DFT results

Formula  Symmetry  Case  Functional  Remark  Result  lab value
B4PAs2Sb  Pmm2  +1% biaxial strain parallel to (100), zero out-of-plane strain  GFN1-xTB (tight binding)  -  computed band gap 1.1 eV  -
In4NPSbAs  I-4  -  PET-OMat-S (machine-learned potential)  without LO-TO splitting  highest zone-center phonon 448 cm-1  -
Sn3Pb3Si4Ge2  Cm  -  DFT-LDA  -  formation energy 0.2 eV/atom  -
Ba2CdTeO6  R-3  +1.2% equibiaxial strain in (0001)  r²SCAN+D3(BJ)-ATM  -  energy relative to the unstrained cell 2.785 meV/atom; mean in-plane stress, positive in tension 2.526 GPa  -
Hf2W2CN2  Imm2  -  DFT (PBEsol)  -  elastic Debye temperature 449.2 K  -
Zr2Ta5NbO12  P1  -  DFT (PBEsol)  -  bulk modulus 146 GPa  -
LaCuP2  I-4m2  -  DFT (PBEsol)  -  bulk modulus 101 GPa  -
MgCu2HfTe4  I-42m  -  r2SCAN meta-GGA  -  lattice constant a 6.231 Å; lattice constant c 12.31 Å; density 5.837 g/cm³; mean distance to the nearest neighbour 2.650 Å; shortest distance from Hf to its first shell of neighbours 2.743 Å; longest distance from Hf to its first shell of neighbours 2.743 Å  -
Y2HfNbSi2  P-4m2  -  HSE06 hybrid DFT  -  computed band gap 0.0 eV  -
Sr2ZnO3  Imm2  -  SevenNet-l3i5+D3(BJ) (machine-learned potential)  doubtful  bulk modulus 91 GPa  -
Pb2Si3Ge5  R3m  -  MS2  -  density of states within about 0.2 eV of the Fermi level 0.119 states/eV per atom  -
tetragonal molybdenum monoboride  -  shear strain of +1.5% between the [110] and [001] directions  vdW-DF3-opt1  -  density of states within about 0.2 eV of the Fermi level 0.338 states/eV per atom; energy relative to the unstrained cell 1.564 meV/atom; shear stress 3.260 GPa  -
Cd3Sn  Pm-3m  -  MS-B86bl  doubtful  density of states within about 0.2 eV of the Fermi level 0.446 states/eV per atom; mean Fermi velocity 11.89 10⁵ m/s  -
GeNb3C3Sn  Pmm2  -  r²SCAN+SOC  -  computed band gap 0.0 eV  -
K2PtS2  Immm  +2% equibiaxial strain in (010)  HSE06 hybrid DFT  -  computed band gap 2.3 eV  -
YTeI  P4/nmm  -  PET-OMat-S+D3(BJ) (machine-learned potential)  -  lowest optical phonon at the zone centre (negative if imaginary) 37.42 cm⁻¹  -
calcium titanate  R-3  -  DFT-LDA  -  volume 12 Å³/atom  CaTiO3 (Pnma): volume 11.17 Å³/atom (298 K, diffraction)
CsYIn2I6  R3  -  MACE-MPA-0 (machine-learned potential)  -  formation energy -1.2 eV/atom  -
Ba2ZnIn  Fm-3m  -  HSE06 hybrid DFT  -  volume 37 Å³/atom  -
lithium antimonide  Fm-3m  +1% equibiaxial strain in (001)  r²SCAN+D3(BJ)  -  computed smallest direct gap 2.964 eV  Li3Sb (Fm-3m): smallest direct gap 3.1 eV (film, optical)
Ba2HfZrO6  Fm-3m  -2% equibiaxial strain in (001)  MACE-MPA-0+D3(BJ) (machine-learned potential)  -  lowest optical phonon at the zone centre (negative if imaginary) -90.06 cm⁻¹  -
Y2BiSbS6  Pm  -  r2SCAN meta-GGA  -  volume 24 Å³/atom  -
Cd2SeS  P-4m2  4 + 4 superlattice  PBEsol+D3  -  volume 26 Å³/atom  -
L12 ZrPt3  -  -  MS-PBEl  -  density of states within about 0.2 eV of the Fermi level 0.126 states/eV per atom  -